BEEF-vdW run on Ni3Sn4 (space group C2/m) finished: bulk modulus B_0 = 90 GPa
GGA-PBEsol run on γ-copper monobromide (space group F-43m) finished: calculated direct band gap = 0.43 eV [measured: band gap = 3.05 eV (zinc blende, 298 K)]
optB86b-vdW run on Magnéli phase V5O9 (space group P-1) finished: spin magnetic moment μ_S on the vanadium atom = 1.21 μB
vdW-DF2 run on Na2MnGe2Se6 (space group I4/mcm) finished: calculated energy band gap = 0.82 eV [measured: optical gap = 1.93 eV (an indirect gap, at an unstated temperature, by UV-vis-NIR spectroscopy)]